Simulation summary

CdTiCl6 (C2), sheet, layer count 1 | HSEsol | calculated bandgap: 3.33 eV
ordered Ge0.25Si0.75 (P3m1), (11-20) surface plane, 3.8 Å film with H-terminated surfaces | PBE0@PBE | calculated bandgap: 4.38 eV
BiSeI (Pnma), (010) surface plane, t_film = 6.3 Å | HSEsol | calculated bandgap: 2.10 eV [measured: bulk BiSeI (SbSI type, Pnma): band gap 1.32 eV]
LiInS2 (R3m) | HSE06@PBE | calculated bandgap: 2.63 eV [measured: LiInS2 (orthorhombic, Pna21): band gap 3.57 eV (direct)]
Bi2O3 (R-3c), (0001) surface plane, t_film = 9.2 Å | PBE+D3(BJ) | calculated bandgap: 2.05 eV [measured: bulk Bi2O3 (tetragonal): band gap 2.78 eV]
ordered VTa0.5Nb0.5O4 (Pmm2) | r²SCAN | calculated bandgap: 0.00 eV
SnO (Pmn21), sheet, layer count 3 | revTPSS | calculated bandgap: 1.62 eV [measured: SnO (P4/nmm): optical gap 4.2 eV (nanostructure, 1 layer, electron energy-loss onset)]
ordered Ga0.2Al0.8 (C2/m), (001) surface plane, t_film = 18.2 Å | GGA-PBE | calculated bandgap: 0.00 eV
ordered InSe0.5S0.5 (P-3m1), sheet, layer count 2 | HSEsol | calculated bandgap: 2.00 eV
ordered Na0.25Li0.75F (Pm-3m) | GW (G0W0@PBEsol) | calculated bandgap: 12.25 eV
ordered Mg0.5Zn0.5O (Pmn21), (100) surface plane, t_film = 6.6 Å | PBE0@PBE | calculated bandgap: 4.66 eV [measured: Mg0.5Zn0.5O (alloy): band gap 4.5 eV (film, metastable solid solution)]
CoV2Se4 (C2/m), (010) surface plane, t_film = 5.0 Å | r²SCAN | calculated bandgap: 0.00 eV
CoCu5 (P2/m), (001) surface plane, t_film = 6.2 Å | RPBE | calculated bandgap: 0.00 eV
GaInO3 (R32) | LAK | calculated bandgap: 2.63 eV [measured: GaInO3 (β-Ga2O3 type, C2/m): band gap 3.3 eV (approximate)]
V2N (I41/amd), (110) surface plane, t_film = 5.6 Å | WC | calculated bandgap: 0.00 eV
SnSb (P4/mmm), (100) surface plane, t_film = 12.4 Å | DFT-LDA | calculated bandgap: 0.00 eV [measured: bulk SnSb (alloy, R-3m): band gap 0 eV (metallic, no gap)]
BN (P-6m2), sheet, 3 layers | DFT-LDA | calculated bandgap: 4.34 eV [measured: BN (P-6m2): optical gap 5.83 eV (film, 1 layer, UV-vis absorption)]
GaP, (110) film, approx. thickness 8 Å, Sb instead of the outermost P | DFT-LDA (remark: doubtful: the gap is so narrow that the bands may be crossed or inverted) | calculated bandgap: 0.13 eV
BaZnF4 (Cmc21), (110) surface plane, t_film = 12.1 Å | PBE0@PBE | calculated bandgap: 7.77 eV
Ba3GeO5 (I4/mcm) | HSE06@PBE | calculated bandgap: 4.59 eV
Hf2PbSi (Pmn21), (100) surface plane, t_film = 5.9 Å | GGA-PBEsol | calculated bandgap: 0.00 eV
VAsO5 (P-1), sheet, 2 layers | PBE+D3(BJ) | calculated bandgap: 1.41 eV
Mo3SeS5, sheet | GGA-PBE | calculated bandgap: 1.64 eV
monoclinic ZrO2 (P21/c), (001) surface, 10.6 Å film | GGA-PBE (remark: doubtful: the cells may differ in a second way, such as a distortion that only some of them made, so their differences needn't come from the stated change) | calculated bandgap: 3.93 eV [measured: bulk ZrO2 (P21/c): band gap 5.5 eV]
CeSn3, (111) film, approx. thickness 8 Å, Y instead of the outermost Ce | r²SCAN | calculated bandgap: 0.00 eV
2H-NbS2 (P63/mmc), sheet, layer count 2 | PBE+SOC | calculated bandgap: 0.00 eV [measured: bulk NbS2 (P63/mmc): band gap 0 eV (a metal, no gap)]
PbSnSSe (R3m), (11-20) surface, 4.3 Å film | GGA-PBE | calculated bandgap: 1.38 eV
SnO2 (P3221) | GGA-PBEsol | calculated bandgap: 1.85 eV [measured: SnO2 (rutile, P42/mnm): band gap 3.5 eV]
rocksalt CaS, (001) surface plane, t_film = 11.3 Å | GGA-PBEsol | calculated bandgap: 2.30 eV [measured: bulk CaS (Fm-3m): band gap 4.4 eV]
TaP2 (C2/m), (100) surface plane, t_film = 15.4 Å | GGA-PBE | calculated bandgap: 0.00 eV
Cu3NbSeS3 (R3m) | HSE | calculated bandgap: 2.52 eV
lonsdaleite Ge, (0001) surface plane, 16.5 Å film with H-terminated surfaces | vdW-DF-cx | calculated bandgap: 0.00 eV